compound & space group & system & method & remark & result & experiment \\
\hline
tetragonal Mo₂N & - & +1.5% uniaxial strain along [100] & GGA-PBEsol & - & average DOS within approximately ±0.2 eV of the Fermi level 0.666 states/eV per atom; strain energy per atom 3.679 meV per atom; uniaxial normal stress (compression negative) 7.240 GPa & - \\
Ge₂SeCTe₅ & P3m1 & - & GGA-PBE & doubtful: the average over energy may be far from the value at the Fermi level itself, and can even change the other way & average DOS within approximately ±0.2 eV of the Fermi level 0.189 states/eV per atom & - \\
ordered Ta₀.₅Nb₀.₅N & P6̄m2 & +3% uniaxial strain along [11-20] & LDA & - & average DOS within approximately ±0.2 eV of the Fermi level 0.080 states/eV per atom; strain energy per atom 14.96 meV per atom; uniaxial normal stress (compression negative) 15.55 GPa & - \\
W3Mo & P2/m & -2.4% biaxial strain in the (100) plane & rev-vdW-DF2 & - & average DOS within approximately ±0.2 eV of the Fermi level 0.495 states/eV per atom; average band velocity magnitude at EF 7.443 10⁵ m/s & - \\
TaNbP2 & P3m1 & - & rSCAN & doubtful & average DOS within approximately ±0.2 eV of the Fermi level 0.402 states/eV per atom & - \\
D022 TiAl₃ & - & +3% biaxial strain in the (001) plane & GGA-PBEsol & - & average DOS within approximately ±0.2 eV of the Fermi level 0.532 states/eV per atom; average band velocity magnitude at EF 3.972 10⁵ m/s; average in-plane stress (tensile positive) 7.081 GPa & - \\
Pb₃C₂Ge & P3m1 & +1.5% biaxial strain in the (0001) plane & WC & - & average DOS within approximately ±0.2 eV of the Fermi level 0.239 states/eV per atom & - \\
Ge2Si3C3Sn2 & R3m & - & GGA-PBEsol & - & average DOS within approximately ±0.2 eV of the Fermi level 0.179 states/eV per atom & - \\
Ge & Pm-3m & at 10 GPa & WC+SOC & - & average DOS within approximately ±0.2 eV of the Fermi level 0.440 states/eV per atom; average band velocity magnitude at EF 14.63 10⁵ m/s & - \\
ThCr2Si2-type PrCo2Si2 & I4/mmm & - & GGA-PBE & - & average DOS within approximately ±0.2 eV of the Fermi level 1.462 states/eV per atom; spin polarization near EF 46.80 %; largest local spin magnetic moment μ_spin 1.851 μB & - \\
ordered Hf₀.₆Zr₀.₄N & R3̄m & - & LDA & - & average DOS within approximately ±0.2 eV of the Fermi level 0.318 states/eV per atom & - \\
Cu3Au-type MnPt₃ & - & at 6 GPa & r²SCAN & - & average DOS within approximately ±0.2 eV of the Fermi level 0.686 states/eV per atom; average band velocity magnitude at EF 4.880 10⁵ m/s; spin polarization near EF 22.54 %; largest local spin magnetic moment μ_spin 4.013 μB & MnPt3 (Pm-3m) at ambient pressure: ordered moment = 3.6 μB (for Mn) \\